hybrid DFT (HSE06) run on La2PdNiPb2 in P-6m2 finished: volume = 24.9 Å³ per atom
DFT (r2SCAN) run on YGa4 in P21/m finished: volume = 19.6 Å³ per atom
MACE-MPA-0 (machine-learned potential) run on GaCu2AuMg4 in R-3m, rhombohedral finished: volume = 17.0 Å³ per atom
DFT (PBEsol) run on CdNiLa2O6 in R3, rhombohedral, R3 ordered phase, 71% dissimilar pairs finished: volume = 13.0 Å³ per atom
DFT (PBEsol) run on Sn4Ge10SiC in P1, triclinic, -2.25% biaxial strain parallel to (001) finished: volume = 23.0 Å³ per atom
DFT (r2SCAN) run on Pd4Sr2As3 in I-4m2, tetragonal, +0.5% biaxial strain parallel to (001) finished: volume = 21.0 Å³ per atom
DFT (PBEsol) run on Cd4Zn2La3 in C2/m, monoclinic finished: volume = 24.2 Å³ per atom
DFT (PBEsol) run on Bi2Se2Te in I4/mmm finished: volume = 29.4 Å³ per atom [experiment: Bi2Se2Te (R-3m): volume = 29.43 Å³/atom (diffraction)]
DFT (LDA) run on NiAs-type MgTe, -1% axial strain in the [1-100] direction finished: volume = 25.4 Å³ per atom [experiment: unstrained MgTe (P63mc): volume = 33.00 Å³/atom (diffraction)]
vdW-DF3-opt1 run on TaRh in P4/nmm finished: volume = 15.9 Å³ per atom
SevenNet-0 (machine-learned potential) run on SnHgCuAgSe4 in Ama2, orthorhombic finished: volume = 27.3 Å³ per atom
SCAN run on VBiO4 in Cmcm, orthorhombic finished: volume = 16.0 Å³ per atom [experiment: VBiO4 (Pbcn): volume = 13.44 Å³/atom (diffraction)]
r2SCAN50 run on Ga2Al2NAs3 in P-4m2 finished: volume = 18.8 Å³ per atom
DFT (r2SCAN) run on Sn3SeTe2 in Immm, orthorhombic finished: volume = 30.6 Å³ per atom
PET-OMAD-S (machine-learned potential) run on Ba2Cu2PAs in P-6m2, -1.5% biaxial strain in the (10-10) plane finished: volume = 23.0 Å³ per atom
MACE-MPA-0 (machine-learned potential) run on ordered Pb2CdSe1.5Te1.5 in Cm, monoclinic, under an applied pressure of 3 GPa finished: volume = 28.6 Å³ per atom